{"compound": "Sr₂TiAlO₆", "space_group": "Fm3̄m", "method": "r²SCAN", "bulk modulus [GPa]": 178}
{"compound": "NbTa₅C₆", "space_group": "P3̄m1", "method": "PET-OMat-S (machine-learned potential)", "bulk modulus [GPa]": 313}
{"compound": "Nb₂V₂CN₃", "space_group": "Pm", "method": "GGA-PBEsol", "bulk modulus [GPa]": 273}
{"compound": "ZrNi₂Cu", "space_group": "P4/mmm", "method": "GGA-PBEsol", "bulk modulus [GPa]": 169}
{"compound": "magnesium iron hydride", "space_group": "Fm3̄m", "system": "external pressure of 5 GPa", "method": "GGA-PBEsol", "bulk modulus [GPa]": 104, "observed": "Mg2FeH6 (Fm-3m): bulk modulus 75.4 GPa (powder, high-pressure synchrotron X-ray diffraction)"}
{"compound": "ZrHfSe₂Te₂", "space_group": "P2/m", "method": "rVV10", "bulk modulus [GPa]": 31}
{"compound": "Hf3VN4", "space_group": "Pmm2", "method": "PET-OMAD-S (machine-learned potential)", "bulk modulus [GPa]": 263}
{"compound": "CrB-type HfPt", "method": "PET-OMAD-S (machine-learned potential)", "bulk modulus [GPa]": 181}
{"compound": "Ge2Sn2Si3C", "space_group": "Amm2", "method": "HSE", "bulk modulus [GPa]": 82}
{"compound": "half-Heusler HfPtGe", "space_group": "F4̄3m", "method": "PET-OMat-S (machine-learned potential)", "bulk modulus [GPa]": 149}
{"compound": "Lu2PtAl3", "space_group": "R-3m", "method": "MACE-MPA-0 (machine-learned potential)", "bulk modulus [GPa]": 108}
{"compound": "VFeCoIn", "space_group": "F4̄3m", "method": "GGA-PBEsol", "remark": "not the ground state", "bulk modulus [GPa]": 197}
{"compound": "LaPdGa", "space_group": "Imm2", "method": "GGA-PBEsol", "bulk modulus [GPa]": 85}
{"compound": "AuAlS₂", "space_group": "Ibam", "method": "PET-OMat-S+D3(BJ) (machine-learned potential)", "bulk modulus [GPa]": 32}
{"compound": "Sr₄MgZnAl₂In₄", "space_group": "P1", "method": "GGA-PBEsol", "bulk modulus [GPa]": 41}
{"compound": "LuVN₂", "space_group": "P6₃/mmc", "method": "PET-MAD-S 1.6 (machine-learned potential)", "bulk modulus [GPa]": 227}
{"compound": "Nb₄CN₃", "space_group": "Amm2", "method": "SevenNet-l3i5 (machine-learned potential)", "bulk modulus [GPa]": 315}
{"compound": "Mn6N", "space_group": "P-31m", "method": "HSE", "bulk modulus [GPa]": 347}
{"compound": "TaMoW₂", "space_group": "Fm3̄m", "method": "optB88-vdW", "bulk modulus [GPa]": 267}
{"compound": "La₃As₂Se", "space_group": "Immm", "method": "HSE", "bulk modulus [GPa]": 72}
{"compound": "Cs3AuCl2", "space_group": "I4/mmm", "method": "GGA-PBEsol", "bulk modulus [GPa]": 13}
{"compound": "CaPtAl₂", "space_group": "R3m", "method": "GGA-PBEsol", "bulk modulus [GPa]": 70}
{"compound": "TiGaSi", "space_group": "Cmcm", "method": "PET-OMAD-S (machine-learned potential)", "bulk modulus [GPa]": 119}
{"compound": "Nb6C2N", "space_group": "P312", "method": "HSE", "bulk modulus [GPa]": 273}